Computed values

Formula & Symmetry & Functional & Remark & Volume per atom [Å3/atom] & lab value \\
\hline
Ag4CuPd5 & Amm2 & PBEsol & - & 15.0 & - \\
TiTa2NbC4 & P4/mmm & r2SCAN & - & 10.9 & - \\
orthorhombic Hf$_{2}$S$_{2}$TeSe & Imm2, No. 44 & r2SCAN & - & 26.2 & - \\
orthorhombic Hf$_{2}$SnSiO$_{8}$ & Imm2, No. 44 & SevenNet-l3i5 (machine-learned potential) & - & 11.5 & - \\
rhombohedral Bi$_{2}$C$_{3}$N$_{6}$ & R-3c, No. 167 & r2SCAN & - & 18.0 & - \\
CaAg2Se2 & P-3m1 & PET-OMat-S (machine-learned potential) & - & 23.6 & - \\
Ag2Au6Ga2Sb & Cm & HSE06 & - & 18.1 & - \\
RaAgSF & P4/nmm & HSE06 & - & 22.5 & - \\
orthorhombic CoNi$_{3}$Cu$_{4}$ & Fmm2, No. 42 & EAM (force field) & - & 11.5 & - \\
Ni5Co3Cu3 & Cm & MACE-MPA-0 (machine-learned potential) & - & 11.2 & - \\
tetragonal Mg$_{4}$Sc$_{5}$Ni & P4/mmm, No. 123 & SevenNet-0 (machine-learned potential) & doubtful: it relaxed to a cell whose proportions differ from the given one's by over 8% & 21.8 & - \\
orthorhombic PbSi$_{4}$ & Imm2, No. 44 & PET-OMAD-S (machine-learned potential) & - & 23.2 & - \\
triclinic K$_{3}$NaH$_{4}$S$_{4}$ & P1, No. 1 & PET-OMAD-S (machine-learned potential) & - & 27.7 & - \\
monoclinic Mg$_{2}$SeIBr & C2/m, No. 12 & PBEsol+D3(BJ) & - & 24.6 & - \\
orthorhombic sodium tetrafluoroaluminate & Cmcm, No. 63 & PBEsol & - & 12.0 & volume = 11.86 Å³/atom (293 K, diffraction) \\
HfZrTi2As2 & Cmcm & OFR2 & - & 17.2 & - \\
tetragonal CoPt$_{5}$Ni$_{4}$ & P4/mmm, No. 123 & EAM (force field) & - & 12.7 & - \\
tetragonal CaLa$_{2}$O$_{2}$ & I4/mmm, No. 139 & LDA & - & 29.1 & - \\
orthorhombic TaNb$_{2}$Ru$_{3}$GeSi$_{2}$ & Amm2, No. 38 & PET-MAD-S 1.6 (machine-learned potential) & - & 14.9 & - \\
monoclinic MgZnSi$_{2}$Sb$_{2}$As$_{2}$ & C2, No. 5 & PBEsol & - & 25.2 & - \\
rhombohedral NbWPtAl$_{3}$ & R3m, No. 160 & r2SCAN & - & 15.1 & - \\
monoclinic SnSeTe & P2$_{1}$/m, No. 11 & LDA & - & 27.9 & - \\
orthorhombic In$_{3}$Al$_{2}$P$_{4}$As & Imm2, No. 44 & HSE06 & - & 24.0 & - \\
orthorhombic ScPd$_{2}$Cu & Fmmm, No. 69 & SevenNet-l3i5 (machine-learned potential) & - & 15.6 & - \\